Task: estimate the hybrid DFT (HSE06) result for V$_{2}$InAgO$_{7}$ [C2, No. 5].
Answer: theoretical E$_{g}$ 3.40 eV

Task: estimate the r2SCAN+rVV10 result for SnO$_{2}$ [Pnma, No. 62].
Answer: crystal density 6.69 g/cm^3, energy above the convex hull of competing phases 56 meV atom⁻¹ and atomization energy per atom 4.95 eV atom⁻¹
Experimentally, SnO2 (cassiterite, P42/mnm) has a density of 6.99 g/cm³ (pure material). Experimentally, SnO2 (rutile, P42/mnm) has a cohesive energy of 330 kcal/mol.

Task: estimate the hybrid DFT (HSE06) result for AlGa$_{3}$N$_{4}$ [Cmcm, No. 63].
Answer: magnetic moment 0.00 Bohr magnetons per atom

Q: What does DFT (r2SCAN) give for Pd3Al4 [Cmmm]?
A: The average volume per atom is 15.3 Å³/atom.

Task: estimate the hybrid DFT (HSE06) result for Al$_{3}$GaO$_{6}$ [R3, No. 146].
Answer: theoretical smallest direct band-gap energy E$_{g}$,dir 6.90 eV and theoretical electronic band gap E$_{g}$ with SOC included 6.81 eV
Measurements on Al3GaO6 (alloy, R-3c) find a band gap of 7.88 eV (film, XPS energy-loss onset).

Q: What does DFT (r2SCAN) give for a neutral Se vacancy in LiSr2AlAs2Se [P2/m]?
A: The vacancy-induced Δμ$_{tot}$ is 0.00 μ_B.

Task: estimate the r2SCAN+rVV10 result for Al$_{2}$In$_{2}$LiAs$_{3}$Se$_{2}$ (001) [I-4m2, No. 119].
Answer: valence band maximum below the vacuum level 4.46 eV

Task: estimate the DFT (r2SCAN) result for TaAlCa$_{2}$O$_{6}$ [P2$_{1}$/c, No. 14].
Answer: hole self-trapping energy 0.60 eV and hole polaron level depth (ε$_{pol}$ − E$_{VBM}$) 1.72 eV

Task: estimate the r2SCAN+U result for Mo$_{2}$La$_{5}$O$_{12}$ [C2, No. 5].
Answer: maximum magnetic moment on an individual atom 1.04 μ_B and magnetisation μ$_{0M}$ 0.00 T

Q: What does DFT (r2SCAN) give for VCu$_{3}$Se$_{4}$ (012) [Fmm2, No. 42] (remark: may be polar)?
A: The surface energy σ is 0.47 J/m2.

Task: estimate the DFT (r2SCAN) result for GaCo$_{4}$Fe$_{2}$Ti$_{3}$Ge$_{2}$ [P3m1, No. 156].
Answer: average volume per atom 12.2 Å³/atom

Q: What does DFT (r2SCAN) give for RhHfAs (0001) [P6$_{3}$mc, No. 186]?
A: The surface energy σ is 1.70 J/m2.

Task: estimate the DFT (r2SCAN) result for Ca6Zr7TcB14O42 [R-3].
Answer: shear elastic modulus 57 GPa and elastic modulus (E) 148 GPa

Q: What does DFT (r2SCAN) give for Ir$_{3}$Y$_{4}$ (321) [I-43d, No. 220] (remark: perhaps lowered by a distortion)?
A: The surface energy σ is 1.30 J/m2.

Task: estimate the r2SCAN+rVV10 result for Bi$_{14}$GeTcAs$_{8}$S$_{12}$ [P3m1, No. 156].
Answer: maximum magnetic moment on an individual atom 1.92 μ_B, magnetisation μ$_{0M}$ 0.00 T and energy change from FM to the most stable non-FM ordering -10 meV per magnetic atom

Task: estimate the hybrid DFT (HSE06) result for CuAlTe2 [I-42d].
Answer: theoretical smallest direct band-gap energy E$_{g}$,dir 2.19 eV
When it is measured, the band gap is 2.06 eV (chalcopyrite, 300 K).

Q: What does r2SCANh give for WSr$_{3}$O$_{6}$ [R-3, No. 148]?
A: The theoretical E$_{g}$ is 4.41 eV.

Q: What does a Pourbaix diagram (r2SCAN, with tabulated energies of ions and oxides) give for AlGeAsO$_{6}$ [P4$_{2}$nm, No. 102] (pH: 7)?
A: The aqueous decomposition free energy ΔG$_{pbx}$ at 1.23 V and pH 7 is 0.06 eV atom⁻¹, the fraction of atoms, not counting oxygen and hydrogen, that pass into solution or the gas phase at pH 7 and a potential of 1.23 V is 33 % and the Pilling–Bedworth ratio for the O-containing solids formed at pH 7 and 1.23 V is 1.3.

Task: estimate the DFT (r2SCAN) result for FeMoAs$_{2}$ [P2$_{1}$/m, No. 11] (no spin).
Answer: formation energy from the elements -0.07 eV atom⁻¹

Task: estimate the DFT (r2SCAN) result for Hf$_{2}$Sc$_{5}$B$_{13}$ (31-1) [Pm, No. 6].
Answer: surface energy σ 2.33 J/m2

Q: What does DFT (PBEsol) give for Ta$_{4}$Mg$_{5}$O$_{15}$ [P1, No. 1]?
A: The formation energy from the elements is -2.86 eV atom⁻¹.

Q: What does DFT (r2SCAN) give for Pt$_{4}$NbTa [C2/m, No. 12]?
A: The shear elastic modulus is 115 GPa and the elastic modulus (E) is 303 GPa.

Q: What does hybrid DFT (HSE06) give for Ta2NbO7F [Cmmm]?
A: The theoretical smallest direct band-gap energy E$_{g}$,dir is 2.77 eV.

Task: estimate the DFT (r2SCAN) result for YPd4Cu [I4/mmm].
Answer: crystal density 10.07 g/cm^3, energy above the convex hull of competing phases 4 meV atom⁻¹, atomization energy per atom 4.70 eV atom⁻¹ and total density of states (TDOS) at E$_{F}$ 0.31 per eV per atom

Task: estimate the DFT (r2SCAN) result for Mn2Ir3Au2 [I4/mmm].
Answer: maximum magnetic moment on an individual atom 3.89 μ_B, magnetisation μ$_{0M}$ 0.00 T, magnitude of the spin polarization at the Fermi level 0.00 % and energy change from FM to the most stable non-FM ordering -186 meV per magnetic atom

Task: estimate the HISS result for Cu$_{2}$KRbTe$_{2}$ [P-3m1, No. 164].
Answer: theoretical HISS band gap 1.93 eV and theoretical difference between the lowest direct and fundamental band gaps (E$_{dir}$ − E$_{g}$) in HISS 0.00 eV

Task: estimate the DFT (r2SCAN) result for Sn$_{2}$KI$_{4}$Br [Cmcm, No. 63].
Answer: formation energy from the elements -0.85 eV atom⁻¹

Task: estimate the DFT (r2SCAN) result for HfGa$_{2}$O$_{5}$ [Cmcm, No. 63].
Answer: formation energy from the elements -2.64 eV atom⁻¹

Q: What does r2SCAN+rVV10 give for Sr$_{4}$Li$_{4}$Sb$_{3}$As (111) [Pm, No. 6] (remark: may be polar)?
A: The surface energy σ is 0.82 J/m2.

Task: estimate the DFT (r2SCAN) result for Al$_{6}$Ge$_{5}$ (01-12) [R-3c, No. 167].
Answer: surface energy σ 0.71 J/m2

Task: estimate the RPBE result for InPd$_{8}$B (0001) [P-3m1, No. 164] (slab: large).
Answer: ΔE_C (RPBE) 4.03 eV, adsorption energy of CH$_{3}$ calculated with the RPBE functional 1.01 eV and ΔE(*C) − ΔE(*CH$_{3}$) (GGA-RPBE) 3.02 eV

Task: estimate the r2SCAN+rVV10 result for MgGe$_{3}$Se$_{6}$ [R3, No. 146].
Answer: magnetic moment 0.00 Bohr magnetons per atom